Calculated properties

| compound | space group | case | observed | theory | remark | result |
|---|---|---|---|---|---|---|
| Mg2Hg3S5 | R-3m | - | - | OFR2 | - | cell volume per atom 19.4 Å³ per atom |
| Ca2AsI | R-3m | on the lattice of Ca2PI | - | PBEsol | - | average nearest-neighbor distance 2.960 Å; average nearest-neighbor distance at the 6-coordinate As site 2.847 Å |
| MgFeGa | I4mm | - | - | PBEsol | not the ground state; without LO-TO splitting | ω_max(Γ) 293 cm⁻¹ |
| Al3BN4 | R3m | - | - | PBEsol | - | mass per unit volume 3.270 g/cm³; average nearest-neighbor distance 1.764 Å; a 2.983 Å; c-axis lattice parameter 29.21 Å; average distance from the N site to the atoms in its nearest-neighbour shell 1.822 Å |
| Al4P2AsSb | Amm2 | -0.75% biaxial strain in the (001) plane | - | HSE06 | - | calculated band gap 0.97 eV |
| CdMg2ZnSeTe3 | Amm2 | - | - | PBEsol | - | effective mass of electrons 0.14 m0 |
| Cd3ZnTe4 | Pmm2 | - | - | PBEsol | - | calculated band gap 0.73 eV |
| InGaTe3 | Cmc2_1 | - | - | r2SCAN+D3(BJ) | - | mass per unit volume 5.848 g/cm³; average nearest-neighbor distance 2.674 Å; a 4.233 Å; b lattice parameter 21.86 Å; c-axis lattice parameter 6.962 Å; mean nearest-neighbour distance of Te 2.631 Å |
| Ni2Ta4S11O | Cm | - | - | PBEsol | - | formation enthalpy -0.85 eV per atom |
| tetragonal zirconia | - | - | volume 11.13 Å³/atom (diffraction) | PET-OMat-S+D3(BJ) (machine-learned potential) | - | cell volume per atom 11.3 Å³ per atom |
| ScHfRuNi | F-43m | - | - | SOGGA | - | formation enthalpy -0.55 eV per atom |
| Sr2CaSSe2 | C2/c | - | - | rev-vdW-DF2 | doubtful: it includes the strain energy of another functional's geometry | formation enthalpy -2.18 eV per atom |
| ScRhGaAl4 | P4/mmm | - | - | r2SCAN | - | formation enthalpy -0.69 eV per atom |
| B2Cl3I3 | Pm | at 4.5 GPa | - | GW (G0W0@HSE06) | - | calculated lowest direct band-gap energy E_dir 4.750 eV |
| SrZnC2O6 | R-3 | +0.75% biaxial strain in the (10-10) plane | - | PBEsol | - | calculated lowest direct band-gap energy E_dir 4.731 eV |
| In5NP2As2 | R3m | at 2 GPa | - | GFN1-xTB (tight binding) | without LO-TO splitting | ω_max(Γ) 454 cm⁻¹ |
| MgBi4O8 | P-1 | -2% biaxial strain in the (001) plane | - | evGW0@r2SCAN | - | calculated lowest direct band-gap energy E_dir 2.469 eV |
| Ga4AlSb5 | I-4 | - | - | HSE06 | - | lowest optical-branch frequency at the BZ center (negative for an imaginary mode) 72.92 cm⁻¹ |
| Sn2GePb5 | Cmm2 | +3% biaxial strain in the (001) plane | - | r2SCAN | - | cell volume per atom 38.5 Å³ per atom |
| Cd2Si | Fm-3m | - | - | r2SCAN+D3(BJ) | - | cell volume per atom 21.5 Å³ per atom |
| BiPTe2I2 | Pm | - | - | N12 | doubtful: it includes the strain energy of another functional's geometry | formation enthalpy -0.12 eV per atom |
| Be3Zn5S8 | P3m1 | - | - | r2SCAN | - | harmonic average of the effective mass of holes over crystal directions 0.584 m0 |
| Ba2SrRuO6 | I4/m | - | - | r2SCAN+D3(BJ) | not the ground state | D(E) averaged from about 0.2 eV below to about 0.2 eV above E_F 0.475 states/eV per atom; spin polarisation near the Fermi level 100 %; max. atomic spin moment m_s 1.206 μB |
| Au3Ag3Sn2 | P-6m2 | - | - | SevenNet-l3i5 (machine-learned potential) | - | lowest optical-branch frequency at the BZ center (negative for an imaginary mode) 11.51 cm⁻¹ |
| NbSi3CGe3 | Amm2 | - | - | PBEsol | - | mass per unit volume 5.479 g/cm³; average nearest-neighbor distance 2.256 Å; a 2.930 Å; b lattice parameter 7.701 Å; c-axis lattice parameter 10.93 Å; average nearest-neighbor distance at the 4-coordinate Nb site 2.704 Å |
| Zr2PdSi2 | Immm | - | - | r2SCAN+rVV10 | - | D(E) averaged from about 0.2 eV below to about 0.2 eV above E_F 0.565 states/eV per atom |
| MnP-type palladium monosilicide | - | -3.6% uniaxial strain along [001] | - | HSE06 | without LO-TO splitting | ω_max(Γ) 385 cm⁻¹ |
| MoNi2Al | P4/mmm | - | - | PBEsol | without LO-TO splitting | ω_max(Γ) 331 cm⁻¹ |
| Ni7Ge | Fm-3m | - | - | LDA | - | cell volume per atom 10.3 Å³ per atom |
| Ti3NiPd2Ge3 | Amm2 | +1.5% uniaxial strain along [100] | - | r2SCAN | - | distance from Pd to its farthest first-shell neighbor 3.050 Å; average transverse strain -0.505 % |
| In3GaP2Sb2 | Pmm2 | - | - | rSCAN | doubtful: the gap is so narrow that the bands may be crossed or inverted | calculated band gap 0.05 eV |
| Ba2SrTl3S3Cl3 | Cm | - | - | LDA | - | calculated band gap 2.47 eV |